Simulation summary

With PBEsol, we obtain for HfSn2SiO8 (space group Cmmm) (+1.5% biaxial strain in the (001) plane) (remark: without LO-TO splitting) a highest-frequency Γ mode without LO–TO splitting of 772 1/cm.
With PBE, we obtain for Ta2NbCo9 (space group P4/mmm) (remark: without LO-TO splitting) a highest-frequency Γ mode without LO–TO splitting of 263 1/cm.
Calculations on chalcopyrite LiInTe2 (space group I-42d) (+4.5% biaxial strain in the (001) plane) with SevenNet-l3i5 (machine-learned potential) (remark: without LO-TO splitting) yield a highest-frequency Γ mode without LO–TO splitting of 270 1/cm.
With SevenNet-0 (machine-learned potential), we obtain for Sr2PbZrO6 (space group P4/mmm) (remark: without LO-TO splitting) a highest-frequency Γ mode without LO–TO splitting of 725 1/cm.
Calculations on ordered Ga0.25Al0.75N (space group P-43m) with PBE (remark: without LO-TO splitting) yield a highest-frequency Γ mode without LO–TO splitting of 692 1/cm.
With MEAM (force field), we obtain for MnNi2Co (space group P3m1) (remark: without LO-TO splitting) a highest-frequency Γ mode without LO–TO splitting of 285 1/cm.
Calculations on zincblende Si0.5Ge0.5 with PET-OMAD-S (machine-learned potential) (remark: without LO-TO splitting) yield a highest-frequency Γ mode without LO–TO splitting of 403 1/cm. As measured, Si0.5Ge0.5 (diamond-type random alloy, Fd-3m) has a highest zone-centre phonon of 490 cm⁻¹ (film, 300 K, Raman scattering).
With PBEsol, we obtain for RbYOTe (space group Pmm2) (remark: without LO-TO splitting) a highest-frequency Γ mode without LO–TO splitting of 393 1/cm.